wurtzite ZnO (P63mc), +1% biaxial strain in the (0001) plane | GW (G₀W₀@PBE) | theoretical minimum direct band gap 1.857 eV [measured: unstrained ZnO (wurtzite, P63mc): band gap 3.2 eV]
tetragonal ordered In0.5Al0.5P (P-4m2), constrained to the GaAlP2 lattice | PBEsol | theoretical minimum direct band gap 1.708 eV [measured: In0.5Al0.5P (alloy, F-43m): smallest direct gap 2.69 eV (film, 5 K)]
cubic ordered GaSb0.25As0.75 (P-43m) | HSE06 | theoretical minimum direct band gap 0.813 eV [measured: GaSb0.25As0.75 (alloy, F-43m): band gap 1.08 eV (film, 300 K, photoemission)]
zinc blende CSi | PBE | theoretical minimum direct band gap 4.519 eV [measured: smallest direct gap 5.8 eV (3C, X5v-X1c critical point transition, assigned with band calculation, reflectivity)]
half-Heusler LiPZn, ε = -1.5% along [001], all other strain components zero | r²SCAN+D3(BJ) | theoretical minimum direct band gap 2.381 eV
zinc blende CdS | GW (G₀W₀@PBE) | theoretical minimum direct band gap 1.925 eV [measured: band gap 2.5 eV]
tetragonal CaGeLi2O4 (I-42m) | LDA | theoretical minimum direct band gap 4.380 eV
Li2CN2 (I4/mmm), +1.8% shear strain between [100] and [001] | HSE06@PBE | theoretical minimum direct band gap 4.833 eV
zinc-blende ZnSe (F-43m) | GW (G₀W₀@PBE) | theoretical minimum direct band gap 2.385 eV [measured: band gap 2.82 eV (zincblende, 0 K)]
trigonal Al3AsSb2 (P3m1), uniaxial [0001] strain of -3% | GW (G₀W₀@LDA) | theoretical minimum direct band gap 0.622 eV
TeZn | PBE | theoretical minimum direct band gap 1.125 eV [measured: band gap 2.25 eV (cubic, 300 K)]
BN (F-43m), +3.6% uniaxial strain along [001] | non-SCC DFTB (tight binding) | theoretical minimum direct band gap 8.418 eV [measured: BN (hexagonal layered, P63/mmc): smallest direct gap 6.36 eV (film, 300 K, photocurrent excitation spectroscopy)]